Simulation summary

[HSE06@PBE] SnGe3Si2N8 (No. 6): theoretical band gap = 3.6 eV
[revPBE] PbMgSSe (No. 160): mean electron mass = 0.30 electron masses
[PBE+D3(BJ)] Bi2Sb2Se3STe2 (Cm): density = 6.945 g/cm³, mean distance to the nearest neighbour = 2.843 Å, lattice constant a = 14.35 Å, lattice constant b = 8.289 Å, lattice constant c = 10.67 Å, β of the conventional cell = 116.7 °
[MACE-MPA-0 (machine-learned potential)] NiFeO2 (No. 123), biaxial ε∥ = -0.75%, (001) plane: energy relative to the unstrained cell = 0.945 meV/atom, mean in-plane stress, positive in tension = -2.016 GPa
[r2SCAN+rVV10] Cd2AsBr (No. 156): energy of formation = -0.5 eV per atom
[PBEsol] Ga3Er (No. 221), under 15 GPa: volume = 16 Å³ per atom [observed: Ga3Er (Pm-3m) at ambient pressure: volume = 18.67 Å³/atom (diffraction)]
[PBEsol] Al2GaSc2N5 (No. 166): lowest optical phonon at the zone centre (negative if imaginary) = 108.3 cm⁻¹, mean electronic relative permittivity = 8.583, long-wavelength refractive index (mean over directions) = 2.930
[r2SCAN] Hf2Si3C4Ge (No. 160): density of states within about 0.2 eV of the Fermi level = 0.158 states/eV per atom
[r2SCAN] Cd4SSeTe2 (No. 156): mean electron mass = 0.10 electron masses
[PBE] InGaPSb (No. 25): shear modulus (Hill average) = 28.77 GPa, Young's modulus (Hill average) = 72.51 GPa, Poisson's ratio (Hill average) = 0.260, Vickers hardness (empirical estimate) = 4.344 GPa, longitudinal speed of sound in a polycrystal = 4.222 km/s, transverse speed of sound in a polycrystal = 2.403 km/s
[PET-OMat-S (machine-learned potential)] GaScY2N4 (No. 166) (remark: without LO-TO splitting): top optical phonon = 592 cm⁻¹
[PET-OMat-S (machine-learned potential)] NaLiNi2O4 (C2/m), -2% biaxial strain in the (001) plane: energy relative to the unstrained cell = 6.351 meV/atom, mean in-plane stress, positive in tension = -5.580 GPa
[LDA] WTe2, sheet: hole mass (harmonic mean over directions) = 0.428 m_e, mean in-plane Young's modulus of the sheet = 99.70 N/m
[MACE-MPA-0 (machine-learned potential)] SnSiO4 (P21), +1.5% uniaxial strain along [001]: energy relative to the unstrained cell = 0.472 meV/atom, uniaxial stress, positive in tension = 0.565 GPa
[r2SCAN] InSc2Y3N6 (No. 8) (remark: doubtful: it includes the strain energy of another functional's geometry): energy of formation = -1.7 eV per atom
[PBE] VRuC (Pmma): largest spin moment on one atom = 0.000 μB
[optB88-vdW] AlInCu2Te4 (No. 82), +2.4% uniaxial deformation along [110]: hole mass (harmonic mean over directions) = 0.134 m_e, energy relative to the unstrained cell = 2.878 meV/atom, uniaxial stress, positive in tension = 1.295 GPa
[PBE] CoPtSi (No. 156): energy of formation = -0.4 eV per atom
[SCAN] TiHfSr2O6 (No. 123) (remark: doubtful: it includes the strain energy of another functional's geometry): energy of formation = -3.6 eV per atom
[PBE+D3] AlGa2InO6 (No. 146): mean electron mass = 0.23 electron masses
[SevenNet-l3i5 (machine-learned potential)] Ni2VSi (No. 225) (remark: without LO-TO splitting): top optical phonon = 266 cm⁻¹
[WC] Na3BrI2 (P-3m1): hole mass (harmonic mean over directions) = 0.820 m_e
[PET-OMat-S+D3(BJ) (machine-learned potential)] AlGaO3 (No. 8), biaxial ε∥ = -2.25%, (100) plane: energy relative to the unstrained cell = 9.245 meV/atom, mean in-plane stress, positive in tension = -6.642 GPa
[PBEsol] GeZrO4 (No. 166): theoretical smallest direct gap = 2.073 eV
[HSE06@PBE] MoSSe (P-6m2): theoretical band gap = 1.2 eV [observed: MoSSe (P3m1): optical gap = 1.68 eV (film, 1 layer, photoluminescence)]
[PBE] PbSnGe2Si16 (No. 6), biaxial ε∥ = +4.5%, (001) plane: lattice constant a = 7.138 Å, lattice constant b = 4.183 Å, lattice constant c = 16.17 Å, density = 3.200 g/cm³, mean distance to the nearest neighbour = 2.413 Å, shortest distance from Ge to its first shell of neighbours = 2.434 Å
[r2SCAN+rVV10] AlCuPt2 (No. 123): density of states within about 0.2 eV of the Fermi level = 0.185 states/eV per atom, mean Fermi velocity = 6.343 10⁵ m/s
[PBE] LuCo3B2 (P6/mmm): theoretical band gap = 0.0 eV [observed: band gap = 0 eV (a metal, no gap)]
[PBE+U] NiBa3Ge5O14 (No. 150): largest spin moment on one atom = 1.800 μB
[PBE] Ni3PtGeSi3 (No. 6), +3% uniaxial deformation along [100]: density of states within about 0.2 eV of the Fermi level = 0.312 states/eV per atom
[PBEsol] orthorhombic Cu3LaBa2O7, under 10 GPa: theoretical band gap = 0.0 eV
[r2SCAN] ZnMnAsF (No. 156), under 6 GPa: density of states within about 0.2 eV of the Fermi level = 0.113 states/eV per atom, spin polarisation near the Fermi level = 44.24 %, largest spin moment on one atom = 4.147 μB